Computed values

TiGeSi (space group Cmcm, orthorhombic) was studied in r2SCAN meta-GGA, where its heat of formation equals -0.5 eV/atom.

Within r2SCAN meta-GGA, ReBiCs2O6 (space group R3m, rhombohedral) is found to have a heat of formation of -1.7 eV/atom.

MgRb2SiO4 (space group I-4, tetragonal) was studied in r2SCAN meta-GGA, where its heat of formation equals -2.6 eV/atom.

BaC6 (space group R-3m, rhombohedral) was studied in r2SCAN meta-GGA, where its heat of formation equals -0.1 eV/atom.

Rh5Ni15Sc3P6 (space group R3m, rhombohedral) was studied in r2SCAN meta-GGA, where its heat of formation equals -0.7 eV/atom.

Be4IBrF6 (space group Cm) was studied in r2SCAN meta-GGA, where its heat of formation equals -2.8 eV/atom.

PbFCl-type CaBrF was studied in r2SCAN+rVV10, where its heat of formation equals -3.3 eV/atom.

Within DFT (PBEsol), C15 Zn2Zr (space group Fd-3m, cubic) is found to have a heat of formation of -0.3 eV/atom. Measurements on it find a formation enthalpy of -148 kJ/mol (298 K).

Pt2YLiAs2 (space group P63/mmc, hexagonal) was studied in r2SCAN meta-GGA, where its heat of formation equals -1.0 eV/atom.

Within r2SCAN+rVV10, Mo3GaTe3 (space group P63/m, hexagonal) is found to have a heat of formation of -0.2 eV/atom.

Within r2SCAN meta-GGA, TlAsO4 (space group I-4, tetragonal) is found to have a heat of formation of -1.0 eV/atom.

Within r2SCAN+rVV10, Pb2TiO4 (space group Imm2) is found to have a heat of formation of -2.2 eV/atom.

PdCaH (space group P213, cubic) was studied in r2SCAN meta-GGA, where its heat of formation equals -0.4 eV/atom.

Tl6Ba (space group R-3m, rhombohedral) was studied in r2SCAN meta-GGA, where its heat of formation equals -0.2 eV/atom.

Rb2CO3 (space group P21/c, monoclinic) was studied in r2SCAN+rVV10, where its heat of formation equals -1.9 eV/atom. Measurements on it find a formation enthalpy of -269.6 kcal/mol, or -1.949 eV/atom (298 K).

Within r2SCAN+rVV10, Lu2ScSe4 (space group Cmmm) is found to have a heat of formation of -2.0 eV/atom.

Within r2SCAN+rVV10, GaBi4B11S24 (space group P1, triclinic) is found to have a heat of formation of -0.5 eV/atom.

Within r2SCAN+rVV10, Ta(TeO3)2Cl (space group P-1) is found to have a heat of formation of -1.8 eV/atom.

YPtSi (space group Pnma) was studied in r2SCAN+rVV10, where its heat of formation equals -1.3 eV/atom.

hexagonal Ge2Sb2Te5 (space group P-3m1, trigonal) was studied in r2SCAN+D4, where its heat of formation equals -0.1 eV/atom. When Ge2Sb2Te5 (P-3m1) is measured, the formation enthalpy is -96.16 kJ/mol, or -0.1107 eV/atom (layered tetradymite-like, 298 K, silver-saturated, extrapolated from 455-505 K, EMF of galvanic cells).

NH4In2Br3 (space group P2) was studied in r2SCAN meta-GGA, where its heat of formation equals -0.6 eV/atom.

MgB2C2 (space group Cmce, orthorhombic) was studied in HSE06 hybrid DFT, where its heat of formation equals -0.2 eV/atom.

Within DFT (PBE), LiNbB4 (space group Pmmm) is found to have a heat of formation of -0.5 eV/atom.

Cu2P2SeS (space group P21/m, monoclinic) was studied in r2SCAN meta-GGA, where its heat of formation equals -0.2 eV/atom.

Pd7Be (space group R3) was studied in r2SCAN meta-GGA, where its heat of formation equals -0.1 eV/atom.

Within DFT (PBEsol), ThCuTlTe3 (space group Cmcm, orthorhombic) is found to have a heat of formation of -0.7 eV/atom.

half-Heusler CoTaSb was studied in r2SCAN meta-GGA, where its heat of formation equals -0.1 eV/atom.

α-GaGeTe was studied in DFT (PBEsol), where its heat of formation equals -0.2 eV/atom.

Bi2LaCa3 (space group I4mm, tetragonal) was studied in r2SCAN+rVV10, where its heat of formation equals -0.9 eV/atom.

Rb2PoO3 (space group P-3) was studied in r2SCAN meta-GGA, where its heat of formation equals -1.4 eV/atom.

BiSBr (space group Pnma) was studied in r2SCAN+D4, where its heat of formation equals -0.6 eV/atom. Experiment gives it a formation enthalpy of -0.581 eV per atom (give or take 0.02, at 298 K, from decomposition pressures).

Within HSE06 hybrid DFT, thenardite-type Cd2SiO4 is found to have a heat of formation of -1.9 eV/atom.